Simulation summary

Q: What does PBE give for H₄AsF (P6₃mc) (remark: doubtful)?
A: The hole eff. mass (directional harmonic avg.) is 4.108 m_0.

Q: What does LDA give for MoSi₇C₈ (R3m) (uniaxial [0001] strain of +1%)?
A: The calculated band-gap energy is 0.0 eV.

Q: What does GW (G0W0 from LDA) give for BN (P6̄m2)?
A: The calculated minimum direct band gap is 5.970 eV.
In the lab, BN (hexagonal (h-BN), P63/mmc) shows a smallest direct gap of 6.45 eV (film, doped, 300 K, photocurrent excitation spectroscopy).

Q: What does PBE give for ordered Ge₀.₅Si₀.₅O₂ (P4̄2₁m)?
A: The c33 is 593.5 GPa and the c44 is 169.1 GPa.

Q: What does GFN1-xTB (tight binding) give for a sheet of WSSe (biaxial in-plane strain ε = -1.2%) (remark: without LO-TO splitting)?
A: The ω_max(Γ) is 428 cm^-1.

Q: What does PBE give for Pb6S3SeTe2 (P2/m) (-1.5% biaxial strain in the (001) plane)?
A: The unit cell dimension a is 7.530 Å, the unit-cell parameter b is 4.346 Å, the unit-cell parameter c is 10.97 Å, the density is 7.740 g/cm³, the average distance from each atom to its closest neighbor is 3.055 Å and the shortest S–X distance (X in the first shell) is 2.969 Å.

Q: What does PBE give for ordered GeS₀.₅Se₀.₅ (R3̄m) (under 0.5 GPa pressure)?
A: The average volume per atom is 22 Å³/atom.

Q: What does PBE+D3 give for Ca₄SnAs (I4mm)?
A: The formation enthalpy is -0.7 eV per atom.

Q: What does rev-vdW-DF2 give for Ge₂ScSbTe₅ (R3m)?
A: The G_H is 15.07 GPa, the VRH-averaged elastic modulus E is 38.83 GPa, the c11 is 66.44 GPa, the c12 is 23.52 GPa, the c13 is 17.32 GPa and the c33 is 38.13 GPa.

Q: What does PBE+D3(BJ) give for ordered In₀.₂₅Ga₀.₇₅Se₀.₅S₀.₅ (P3m1) (uniaxial [112̄0] strain of +1%)?
A: The average Poisson strain is -0.237 %.

Task: estimate the MACE-MPA-0 (machine-learned potential) result for NbTeF₂ (P4/mmm) (biaxially strained by +2.4% in the (001) plane).
Answer: lowest ω_opt(Γ) (< 0 if imaginary) -128.7 cm^-1

Q: What does PBE give for BiScAl₂O₆ (I4̄2m)?
A: The electron band mass is 0.30 m_0.